DFT results

Ni3PdS4 in P42/m, compare: mixture / DFT-PBEsol / volume in PBEsol 14.65 Å³ per atom / formation energy in PBEsol -0.358 eV per atom
Cs2PbI4 in #139 / r2SCAN+rVV10 / theoretical band gap 2.05 eV
Na4SiO4 in #63 / DFT (r2SCAN) / volume 12.7 Å³/atom [measured: Na4SiO4 (P-1): volume = 12.71 Å³/atom (diffraction)]
Ba2LaRuO6 in #12 / DFT (r2SCAN) / largest atomic moment 1.61 μB / magnetisation 0.00 T / lead of parallel spins over the best other order -33 meV per magnetic atom [measured: ordered moment = 1.96 μB (for Ru, give or take 0.1, by neutron diffraction)]
Ba2NiPoO6 in C2/m / r2SCAN+U / volume 14.8 Å³/atom
LiOH·4H2O in #1 / DFT (r2SCAN) / density 1.55 g/cm³ / energy above competing phases 38 meV/atom / cohesive energy 3.59 eV/atom
Sr2CoH5 in #129 / DFT-PBE / density 3.82 g/cm³ / energy above competing phases 23 meV/atom / cohesive energy 2.90 eV/atom
WReCo2B2 in #26 / DFT (r2SCAN) / volume 9.9 Å³/atom
FeCmO3 in #62 / r2SCAN+U / density 9.84 g/cm³ / energy above competing phases -19 meV/atom
ScCo3B2 in #191 / DFT (r2SCAN) / density 6.69 g/cm³ / energy above competing phases 9 meV/atom / cohesive energy 5.56 eV/atom / states at Fermi level 0.34 per eV per atom
K3P7 in R3m, start: HSE06 / derived from G0W0@HSE06 / widening of HSE06's gap by G0W0 0.81 eV
Mn3FeSb4 in #194 / DFT (r2SCAN) / volume 20.9 Å³/atom